Simulation summary

In2AlN3 (P3m1), O substituting for N (site 6 of 6), 1 in 18; PBE+D3 (remark: doubtful: it includes the strain energy of another functional's geometry); substitution energy: -1.78 eV
tetragonal BaNiS2(100) slab (#129), thickness t = 6.5 Å; PET-OMat-S (machine-learned potential); γ_surf: 0.60 J/m2
Mg2GeSiO6 (R3), Cu substituting for Mg (site 2 of 2), 1 in 8; LDA; unit cell dimension a: 4.820 Å; unit-cell parameter c: 13.50 Å; ⟨dNN⟩ (dopant site, 6-fold coordination): 2.089 Å; atomic volume change ΔΩ/Ω0: 0.068 %
HfZrTi2O8 (I-4), neutral Cu interstitial, 24-atom cell, from the pure elements; WC (remark: doubtful: it includes the strain energy of another functional's geometry); energy of formation: 4.28 eV
monoclinic FeTi2S4(001) slab (#12), thickness t = 5.0 Å; r2SCAN+rVV10 (remark: doubtful); work function: 5.21 eV
monoclinic HfTiCl8 (#3), Se_Cl center (site 4 of 4), sublattice concentration 1/24; PBE+D3(BJ); computed maximum gap around the Fermi energy: 0.903 eV; computed E_gap (HOMO-LUMO): 0.748 eV
monoclinic indium(II) selenide, two-dimensional (2D) nanosheet, 3-layer slab; PBE+D3(BJ); energy of cleavage: 0.52 J/m2
rhombohedral ScSbSTe2 (#160), two-dimensional (2D) nanosheet, number of layers: 1; optB88-vdW; E_f: -0.79 eV/atom
hcp Co (P63/mmc), (10-10) surface, 8.6 Å film; SevenNet-l3i5 (machine-learned potential); γ_surf: 2.05 J/m2; vs experimental value: Co (β (HCP), P63/mmc): mean surface energy = 2.1 J/m²
monoclinic Ge2Si3(001) slab (#12), d_slab = 5.4 Å, hydrogen termination; PBE; EA: 3.16 eV
tetragonal LiCoAs(001) slab (#129), thickness t = 18.2 Å; PBE (remark: doubtful: it includes the strain energy of another functional's geometry); γ_surf: 0.37 J/m2
triclinic Ge3Si (#1), As_Ge center (site 1 of 9), sublattice concentration 1/27; MACE-MPA-0 (machine-learned potential); substitution energy: 0.04 eV
fcc elemental ruthenium; PET-OMat-S (machine-learned potential); G_VRH: 165.1 GPa; E_VRH: 417.0 GPa; C11: 427.5 GPa; C12: 225.9 GPa; C44: 229.8 GPa; VRH Poisson's ratio: 0.263; vs experimental value: Ru (P63/mmc): Young's modulus = 412 GPa; Ru (hcp, P63/mmc): shear modulus = 173 GPa (298 K, annealed), Poisson's ratio = 0.25
B1 aluminium nitride(001) slab, thickness t = 8.1 Å; rSCAN (remark: doubtful: it includes the strain energy of another functional's geometry); γ_surf: 1.51 J/m2
CrFeN2 (P3m1), S substituting for N (next to 1 Cr and 3 Fe), 12.5% S; PBE; unit cell dimension a: 3.109 Å; unit-cell parameter c: 4.983 Å; ⟨dNN⟩ (dopant site, 4-fold coordination): 2.282 Å; atomic volume change ΔΩ/Ω0: 3.299 %
hexagonal tungsten(IV) sulfide (#194); HSE06; computed VBM–CBM gap: 1.36 eV; vs experimental value: band gap = 1.4 eV (layered van der Waals crystal, 300 K, ionic liquid-gated ambipolar transistor transfer curves)
Cd3SSeTe (Imm2), (010) surface, 8.9 Å film; PBE; γ_surf: 0.24 J/m2
orthorhombic Al5PAs4 (#44); RPBE (remark: doubtful); CBM effective mass: 0.34 m_e
rhombohedral Al5P3As2 (#160); MACE-MPA-0 (machine-learned potential); G_VRH: 40.24 GPa; E_VRH: 105.3 GPa; C11: 154.9 GPa; C12: 64.67 GPa; C13: 55.45 GPa; C33: 166.4 GPa
rhombohedral K4ZnP2 (#166), S_P center, sublattice concentration 1/8; r2SCAN (remark: doubtful); net spin magnetic moment per cell: 0.126 μB; largest atomic spin magnetic moment: 0.004 μB
monoclinic Ni3Ga2Sb2 (#12); PBE; unit cell dimension a: 12.28 Å; lattice parameter b: 3.826 Å; unit-cell parameter c: 5.698 Å; crystal density: 7.676 g/cc; ⟨dNN⟩: 2.442 Å; β (conventional cell): 115.3 °
rhombohedral Pb2SSe(11-20) slab (#166), thickness t = 6.4 Å; LDA (remark: doubtful: the cell's symmetry or starting geometry may have kept it from a lower structure); work function: 4.44 eV
orthorhombic argentous oxide (#67), Pb_Ag center (site 1 of 2), 1-in-16 doping, with +1.6% equibiaxial strain parallel to (110); optB88-vdW; computed maximum gap around the Fermi energy: 0.643 eV; computed E_gap (HOMO-LUMO): 0.000 eV; vs experimental value: undoped Ag2O (Pn-3m): band gap = 1.2 eV (300 K)
epsilon-Cu3Sn (Pmmn), (100) surface, 8.5 Å film; PBEsol; work function: 4.69 eV